We ran r2SCAN+rVV10 on YCuMgTe3 (space group P21/m) and found that its atomic volume is 26.5 A^3/atom.

We ran r2SCAN+U on KLiPuCl6 (space group P-31c) and found that its atomic volume is 29.9 A^3/atom.

We ran DFT (r2SCAN) on Ba2CePaO6 (space group Fm-3m) and found that its atomic volume is 18.1 A^3/atom.

When Ti10FeSb5 (space group I422) is calculated with DFT (r2SCAN), the atomic volume is 17.9 A^3/atom.

We ran DFT (r2SCAN) on Ti6Au2ON (space group Fm-3m) and found that its atomic volume is 13.9 A^3/atom.

When CuTa2O6 (copper(II) tantalate) (space group Imm2) is calculated with r2SCAN+U, the atomic volume is 12.1 A^3/atom.

We ran DFT (r2SCAN) on Mg2FeIrGe2 (space group Ibam) and found that its atomic volume is 16.6 A^3/atom.

When PdCuAl2 (space group Fm-3m) is calculated with DFT (r2SCAN), the atomic volume is 13.6 A^3/atom.

When YGaO3 (space group R-3c) is calculated with DFT (r2SCAN), the atomic volume is 11.0 A^3/atom.

We ran r2SCAN+rVV10 on C15H16N2O (space group Cc) and found that its atomic volume is 8.4 A^3/atom.

When BaAg7F12 (space group Im-3) is calculated with DFT (r2SCAN), the atomic volume is 15.4 A^3/atom.

We ran DFT (r2SCAN) on MnCo3Pt4 (space group Pmma) and found that its atomic volume is 13.7 A^3/atom.

When Ba5PuN4H2 (space group Amm2) is calculated with DFT (r2SCAN), the atomic volume is 23.4 A^3/atom.

We ran DFT (r2SCAN) on PdSn4 (space group P4/nbm) and found that its atomic volume is 24.3 A^3/atom. In experiments on PdSn4 (Aea2), the volume is 23.55 Å³/atom (diffraction).

When Ca3Ir (space group Pnma) is calculated with DFT (r2SCAN), the atomic volume is 28.8 A^3/atom.

When La6Ti3O5Se9 (space group C2/m) is calculated with DFT (r2SCAN), the atomic volume is 21.2 A^3/atom.